{"formula": "Zr3Ir2AuAl3", "sg": "P-62m", "xc": "PBEsol", "bulk modulus K [GPa]": 166}
{"formula": "VTe4", "sg": "P4/nbm", "xc": "LDA", "net magnetic moment μ [Bohr magnetons per atom]": 0.23}
{"formula": "La3Ag2Al4", "sg": "C2/m", "xc": "SevenNet-l3i5 (machine-learned potential)", "remark": "without LO-TO splitting", "ω_max(Γ) [cm^-1]": 289}
{"formula": "VRh2Ga", "sg": "P4/mmm", "case": "neutral missing gallium atom (Va_Ga), relative to the pure elements, supercell of 32 atoms", "xc": "r2SCAN+SOC", "ΔEf [eV]": 1.93}
{"formula": "CaNi3Si2", "sg": "P6/mmm", "case": "zinc at the silicon position (Zn_Si), 1-in-12 replacement", "xc": "r2SCAN", "substitution energy E_sub [eV]": 0.81}
{"formula": "Mg3ZnSn2O8", "sg": "Imm2", "case": "neutral Mg vacancy (6-fold site), 28-atom cell, from the pure elements", "xc": "LDA", "remark": "doubtful: it includes the strain energy of another functional's geometry", "ΔEf [eV]": 9.14}
{"formula": "wurtzite-stannite Cu2HgGeS4", "sg": "Pmn21", "xc": "r2SCAN", "V/N [Å³/atom]": 19.9, "expt.": "Cu2HgGeS4 (I-42m): volume = 19.84 Å³/atom (diffraction)"}
{"formula": "Cu2ZnGeTe4", "sg": "I-4", "xc": "PBE0+SOC", "theoretical HOMO-LUMO energy gap ΔEHL [eV]": 1.091}
{"formula": "PdNb2Te6", "sg": "C2/m", "xc": "r2SCAN+D3(BJ)", "electronic density of states near the Fermi level (within about 0.2 eV) [states/eV per atom]": 0.279}
{"formula": "Hf4NiPtSi6", "sg": "Fmm2", "xc": "optPBE-vdW", "formation energy per atom [eV/atom]": -0.58}
{"formula": "ZnInF6", "sg": "R-3", "xc": "LDA", "electronic density of states near the Fermi level (within about 0.2 eV) [states/eV per atom]": 1.003}
{"formula": "Pd3AuSn2Sb6", "sg": "R-3", "case": "copper at the palladium position (Cu_Pd), 1-in-6 replacement", "xc": "PBEsol", "substitution energy E_sub [eV]": 1.25}
{"formula": "Nb2MoCN2", "sg": "P3m1", "case": "neutral C vacancy, 24-atom cell", "xc": "optB88-vdW", "electronic density of states near the Fermi level (within about 0.4 eV) [states/eV per atom]": 0.398}
{"formula": "WAl5", "sg": "P6322", "xc": "mBEEF", "electronic density of states near the Fermi level (within about 0.4 eV) [states/eV per atom]": 0.185}
{"formula": "Heusler MnCo2Sn", "case": "nickel at the cobalt position (Ni_Co), 1-in-16 replacement", "xc": "r2SCAN", "remark": "doubtful: the average over energy may be far from the value at the Fermi level itself, and can even change the other way", "spin polarization near EF [%]": 8.06}
{"formula": "ScNiSn", "sg": "P-62m", "xc": "r2SCAN+rVV10", "V/N [Å³/atom]": 17.4, "expt.": "ScNiSn (Pnma): volume = 18.03 Å³/atom (diffraction)"}
{"formula": "YMnGe (100)", "sg": "P4/nmm", "case": "slab thickness = 11.8 Å", "xc": "r2SCAN", "net magnetic moment μ [Bohr magnetons per atom]": 1.10}
{"formula": "Cd2GeAs4", "sg": "Pnma", "case": "lithium at the cadmium position (Li_Cd), 1-in-8 replacement", "xc": "r2SCAN+D3(BJ)", "substitution energy E_sub [eV]": -0.53}
{"formula": "magnesium metavanadate (001)", "sg": "C2/c", "case": "slab thickness = 5.4 Å", "xc": "r2SCAN", "theoretical E_gap [eV]": 3.08}
{"formula": "Zr4CuC2N", "sg": "R-3m", "case": "neutral Cu-on-N antisite, 32-atom cell, from the pure elements", "xc": "BEEF-vdW", "remark": "doubtful: it includes the strain energy of another functional's geometry", "ΔEf [eV]": 5.18}
{"formula": "BeB2C2", "sg": "Pmmn", "case": "mercury at the boron position (Hg_B) (site 3 of 3), 1-in-16 replacement", "xc": "PBEsol", "total magnetization of the cell [μ_B]": 0.957, "maximum local spin moment [μ_B]": 0.118}
{"formula": "Sc3C2Sb", "sg": "P63/mmc", "case": "neutral missing scandium atom (v_Sc) (6-fold site), relative to the pure elements, supercell of 36 atoms", "xc": "r2SCAN", "ΔEf [eV]": 8.75}
{"formula": "InGa4BAs6", "sg": "P-4m2", "case": "aluminum at the indium position (Al_In), 1-in-4 replacement", "xc": "HSE06", "theoretical largest Eg near the Fermi energy [eV]": 1.050, "theoretical HOMO-LUMO energy gap ΔEHL [eV]": 1.050}
{"formula": "ZrV2Te6", "sg": "C2/m", "case": "sheet, 1 layer", "xc": "optB88-vdW", "remark": "doubtful: the cells may differ in a second way, such as a distortion that only some of them made, so their differences needn't come from the stated change", "electronic density of states near the Fermi level (within about 0.2 eV) [states/eV per atom]": 0.546, "spin polarization near EF [%]": 65.08, "maximum local spin moment [μ_B]": 1.513}